Simulation summary

DFT-r2SCAN run on Mn2RhIr intermetallic [Cmmm] finished: heat of formation = -0.4 eV atom⁻¹
r2SCAN+U run on Ti11V13O54 (titanium vanadium oxide) [P-1] finished: heat of formation = -2.7 eV atom⁻¹
r2SCAN+rVV10 run on Fr4SnTe4 (francium tin telluride) [P-42_1c], (100) surface plane finished: surface energy γ = 0.2 J/m^2
DFT-r2SCAN run on Ca2Al2O5 (calcium aluminum oxide) [Ima2], (310) surface plane (remark: may be polar) finished: surface energy γ = 1.6 J/m^2
DFT-r2SCAN run on LaCuSi (lanthanum copper silicide) [Pmma], spin polarization neglected finished: volume = 22 Å³/atom [experiment: LaCuSi (P63/mmc): volume 21.41 Å³/atom (diffraction)]
r2SCAN+rVV10 run on Hf2P3 (hafnium phosphide) [P6_3/mmc], spin polarization neglected finished: crystallographic density D_x = 7.63 g/cm³, cohesive energy per atom = 5.81 eV atom⁻¹, Fermi-level density of states = 0.428 per eV per atom
DFT-r2SCAN run on ScRuMoO6 (scandium ruthenium molybdenum oxide) [P-42_1m] finished: volume = 11 Å³/atom
DFT-HSE06 run on Rb10MnGa9O20(OH)4 [P1] finished: computed band gap = 1.9 eV
DFT-r2SCAN run on TaRe2Al intermetallic [Fm-3m] finished: bulk modulus = 263 GPa
r2SCAN+rVV10 run on Mg2Fe2Se5 (magnesium iron selenide) [Pbcm] finished: crystallographic density D_x = 4.60 g/cm³, signed distance to the hull of all other phases (positive above) = 64 meV per atom, cohesive energy per atom = 3.80 eV atom⁻¹, Fermi-level density of states = 0.16 per eV per atom
DFT-r2SCAN run on LaIn3O6 (lanthanum indium oxide) [P2_1/c] finished: heat of formation = -2.3 eV atom⁻¹
DFT-r2SCAN run on Ni6AlSi [P4/mmm] finished: magnetic moment per atom = 0.2 μ_B/atom
DFT-r2SCAN run on Mg3InN3 (magnesium indium nitride) [R3m] finished: heat of formation = -0.6 eV atom⁻¹
r2SCAN+DMFT at 600 K with a fixed double counting, paramagnetic run on YFe2B2 (yttrium iron boride) [I4/mmm], double counting: fixed, bands: r2scan, kelvin: 600 finished: energy gap from paramagnetic DMFT = 0.0 eV, largest long-time local moment (z component, paramagnetic DMFT) = 0.64 μB, largest DMFT instantaneous on-site magnetic moment (z component) = 1.83 μB
DFT-r2SCAN run on CsLiMnS2 (cesium lithium manganese sulfide) [I-4m2], (103) surface plane (remark: may be polar) finished: surface energy γ = 0.4 J/m^2
r2SCAN+rVV10 run on InNbTe3 [P3] finished: volume = 31 Å³/atom
DFT-r2SCAN run on Hf5Nb3 intermetallic [Pmmn] finished: crystallographic density D_x = 11.75 g/cm³, signed distance to the hull of all other phases (positive above) = 41 meV per atom, cohesive energy per atom = 6.35 eV atom⁻¹, Fermi-level density of states = 1.12 per eV per atom
DFT-r2SCAN run on In2Ge [P3m1] finished: magnetic moment per atom = 0.0 μ_B/atom
r2SCAN+rVV10 run on V3PdSb3 [C2/m] finished: heat of formation = -0.3 eV atom⁻¹
rev-vdW-DF2 run on NO2 [P2_1] finished: computed band gap = 1.7 eV
r2SCAN+rVV10 run on AgGeSb2 [Pm], spin polarization neglected finished: volume = 25 Å³/atom
DFT-r2SCAN run on Zr2VSi (zirconium vanadium silicide) [P2_1/m] (remark: the magnetic order is undecided) finished: magnetic moment per atom = 0.0 μ_B/atom
DFT-PBEsol run on Mn2MoSi (manganese molybdenum silicide) [Fm-3m] finished: magnetic moment per atom = 0.0 μ_B/atom
DFT-r2SCAN run on HoCu4Au intermetallic [F-43m] finished: shear modulus G = 47 GPa, modulus of elasticity in tension = 126 GPa
DFT-r2SCAN run on MnPdAs (manganese palladium arsenide) [Pnma] finished: shear modulus G = 25 GPa, modulus of elasticity in tension = 69 GPa
DFT-r2SCAN run on FeZn intermetallic [P4/mmm], (110) surface plane finished: surface energy γ = 1.8 J/m^2
DFT-r2SCAN run on La3Mn2N6 [I4/mmm] finished: shear modulus G = 77 GPa, modulus of elasticity in tension = 200 GPa
DFT-r2SCAN run on Mg2MnNi3 [R-3m] finished: crystallographic density D_x = 5.66 g/cm³, signed distance to the hull of all other phases (positive above) = 31 meV per atom, cohesive energy per atom = 3.60 eV atom⁻¹, Fermi-level density of states = 0.47 per eV per atom
DFT-r2SCAN run on Ag2ZnPtO4 (silver zinc platinum oxide) [P2/c], spin polarization neglected finished: volume = 13 Å³/atom
r2SCAN+U run on Ba2NiSeO6 [P6_3mc] finished: volume = 13 Å³/atom
r2SCAN+U run on ilmenite-type ZnGeO3 [R-3] finished: crystallographic density D_x = 6.26 g/cm³
PBEsol+DMFT at 600 K with a fixed double counting, paramagnetic run on Ti2CrAl5 [P4/mmm], double counting: fixed, bands: pbesol, kelvin: 600 finished: energy gap from paramagnetic DMFT = 0.0 eV, m*/m_DFT from DMFT = 2.06, coefficient of the T-linear electronic heat capacity per formula unit in DMFT = 21.7 mJ/(mol K²), long-lived local magnetic moment (DMFT) = 1.42 μB, instantaneous local moment from dynamical mean-field theory = 2.47 μB